{"formula": "Cu2GeMgSeTe3", "sg": "Cm", "xc": "DFT-HSE06", "computed energy gap [eV]": 1.00}
{"formula": "Te2TlY", "sg": "R3m", "xc": "DFT (LDA)", "bulk modulus B_0 [GPa]": 40}
{"formula": "Sr6Ag3AlSn2", "sg": "C2", "case": "+2% uniaxial strain along [001], other dimensions held", "xc": "DFT-PBEsol", "mean nearest-neighbour (NN) spacing [Å]": 3.053, "shortest bond length from Ag to its first coordination sphere [Å]": 2.721, "maximum distance from Ag to its first-shell neighbors [Å]": 2.957}
{"formula": "AsO6SbSn", "sg": "P312", "xc": "HISS", "elastic stiffness constant C13 [GPa]": 67.10, "elastic stiffness constant C33 [GPa]": 136.0, "elastic stiffness constant C44 [GPa]": 36.30, "Poisson's ratio (Voigt–Reuss–Hill average)": 0.317, "polycrystalline longitudinal elastic wave velocity v_l [km s⁻¹]": 5.843, "polycrystalline transverse sound velocity [km s⁻¹]": 3.024}
{"formula": "Cs2La2SSe3", "sg": "P3m1", "xc": "DFT-PBEsol", "remark": "without LO-TO splitting", "highest Γ-point phonon frequency [cm^-1]": 227}
{"formula": "CsKO3Pb2", "sg": "C2", "xc": "MACE-MPA-0 (machine-learned potential)", "V/N [Å^3/atom]": 26.2}
{"formula": "Au3Bi2CsNa2", "sg": "R-3m", "xc": "optPBE-vdW", "remark": "doubtful: it relaxed to a cell whose proportions differ from the given one's by over 8%", "enthalpy of formation [eV per atom]": -0.36}
{"formula": "VPt3", "sg": "Pm-3m", "case": "+3% uniaxial strain along [001], other dimensions held", "xc": "HISS", "net magnetization [μ_B/atom]": 0.30, "experimental value": "unstrained VPt3 (Pm-3m): saturation moment per atom 0.025 μB (4.2 K, high-field magnetization to 150 kOe)"}